First-principles data

Q: What does DFT-r2SCAN give for Ta11TcGe24 in C2?
A: The compression modulus is 154 GPa.

Q: What does DFT-r2SCAN give for lanthanum orthoborate (LaBO3) in C2/c?
A: The volume is 12.6 Å³/atom.
In experiments on LaBO3 (Pnma), the volume is 12.39 Å³/atom (296 K, diffraction).

Task: estimate the r²SCAN+U result for Ni3Mn3(AsO4)4 in R32.
Answer: compression modulus 131 GPa

Q: What does r²SCAN+rVV10 give for Ag6BiO8(CO3) in Cc?
A: The volume is 12.9 Å³/atom.

Q: What does the study of doping limits (r²SCAN, against HSE06's band edges) give for cadmium pyrotantalate (Cd2Ta2O7) in Fd-3m?
A: The p-type pinning level E_pin − E_VBM is 1.60 eV.

Task: estimate the r²SCAN+rVV10 result for RbCuSe in Cmcm.
Answer: magnetization M 0.00 Bohr magnetons per atom

Task: estimate the r²SCANh result for boron nitride (BN) in F-43m.
Answer: magnetization M 0.00 Bohr magnetons per atom

Task: estimate the DFT-r2SCAN result for a (11-20)-oriented Ni2Ga2Al surface in P-3m1 (no spin).
Answer: surface energy γ 1.59 J/m^2

Task: estimate the DFT-r2SCAN result for the (112) surface of Ta2FeRu3Al2 in P-4m2 (no spin).
Answer: surface energy γ 2.99 J/m^2

Q: What does DFT-r2SCAN give for Ni8Sn4AsTe7 in P6_3mc?
A: The ρ is 7.58 g cm⁻³, the energy relative to competing phases is 40 meV atom⁻¹, the cohesive energy is 3.66 eV atom⁻¹ and the electronic DOS g(E_F) is 0.70 per eV per atom.

Q: What does DFT-HSE06 give for Mg10Ni3O16 in Pmmn?
A: The magnetization M is 0.00 Bohr magnetons per atom.

Task: estimate the r²SCAN+U result for iron orthovanadate (FeVO4) in P-1.
Answer: maximum local magnetic moment 3.86 μB, volume magnetization μ_0M 0.00 T and energy gain of the FM state over the most stable alternative spin configuration -11 meV per magnetic atom